Simulation summary

Compound & Space group & System & measured & Theory & Remark & Result \\
\hline
K$_2$Ti$_4$O$_9$ & C2/m & external pressure of 4 GPa & K2Ti4O9 (C2/m) at ambient pressure: band gap 3.54 eV (optical absorption edge) & HSE06 & - & calculated direct band gap 5.023 eV; directionally averaged hole effective mass (harmonic mean) 4.742 m_e \\
ZnPbF6 & P-3 & - & - & WC & - & calculated direct band gap 1.053 eV \\
C$_6$H$_{20}$Cl$_2$N$_2$O$_{10}$ & C2/c & - & - & HSE06+D3(BJ) & - & calculated direct band gap 7.642 eV \\
PbCd$_3$S$_3$Se & R3m & - & - & M06-SX & - & calculated direct band gap 1.901 eV \\
Mg2PbZnTe4 & Pm & +1.5% uniaxial strain along [100], other dimensions held & - & PBEsol+D3(BJ) & - & calculated direct band gap 1.431 eV \\
LaF3 & P63/mmc & +2% uniaxial strain along [0001], other dimensions held & unstrained LaF3 (P-3c1): band gap 9.7 eV & HSE06 & - & calculated direct band gap 9.592 eV; optical transition energy (median) 14.89 eV \\
Ba$_2$La$_2$O$_5$ & P2$_1$/c & (001) in-plane biaxial strain of +1.5% & - & HSE06 & - & calculated direct band gap 5.290 eV \\
HfSi$_5$N$_8$ & I$\bar{4}$ & (001) in-plane biaxial strain of +1% & - & B3PW91 & - & calculated direct band gap 5.243 eV \\
Zr$_2$PtS$_2$Se$_4$ & P3m1 & - & - & rev-vdW-DF2 & - & calculated direct band gap 0.632 eV \\
W3MoS6Se2 & P3m1 & - & - & HSEsol & - & calculated direct band gap 1.374 eV \\
ZnS & I4/m & - & ZnS (β, zincblende, F-43m): band gap 3.84 eV & HSE06 & - & calculated direct band gap 3.295 eV \\
Ga$_4$Al$_4$As$_6$BiSb & Pm & - & - & HSE06 & - & calculated direct band gap 0.267 eV \\
SnPt$_2$S$_3$Se$_3$ & P3m1 & (0001) in-plane biaxial strain of -2.4% & - & EV93 & - & calculated direct band gap 1.061 eV \\
S1 Se1 Te1 Zn3 & Imm2, orthorhombic & - & - & HSE06@PBE & - & calculated direct band gap 1.986 eV \\
C$_2$HCl$_5$ & Pnma & external pressure of 1.5 GPa & - & rVV10 & - & calculated direct band gap 4.099 eV \\
MgCu$_2$TiSe$_4$ & I$\bar{4}$ & - & - & HSE06 & - & calculated direct band gap 2.284 eV \\
SrMg$_2$P$_2$ & I4/mmm & - & - & B3PW91 & - & calculated direct band gap 2.455 eV \\
ordered Cu$_2$CdSn$_{0.5}$Si$_{0.5}$SSe$_3$ & Cm & - & - & HSE06 & - & calculated direct band gap 1.227 eV \\
ordered ZrPtS$_{3.5}$Se$_{0.5}$ & Cm & external pressure of 4 GPa & - & HSE12s & - & calculated direct band gap 1.657 eV \\
SbP$_3$ & R3 & - & - & HSE06 & - & calculated direct band gap 1.461 eV; optical transition energy (median) 3.163 eV \\
LuAlH$_4$F$_2$ & I4/mmm & - & - & HSE12s & - & calculated direct band gap 4.926 eV \\
GeS$_2$ & P4$_2$/nmc & - & - & PBEsol+D3(BJ) & doubtful: it relaxed to a cell whose proportions differ from the given one's by over 8% & calculated direct band gap 1.084 eV \\
LaAlTiO5 & C2/c & -3% biaxial strain in the (001) plane & - & HSE06 & - & calculated direct band gap 5.313 eV; directionally averaged hole effective mass (harmonic mean) 2.708 m_e; strain energy E$_s$ 20.67 meV atom⁻¹; direction-averaged in-plane stress σ$_{ip}$ (positive for tension) -8.757 GPa \\
KScSSe & R3m & - & - & HSE06 & - & calculated direct band gap 3.327 eV; shear modulus (VRH average) 30.83 GPa; E$_{VRH}$ 76.21 GPa; C11 96.29 GPa; C12 26.86 GPa; C13 25.15 GPa \\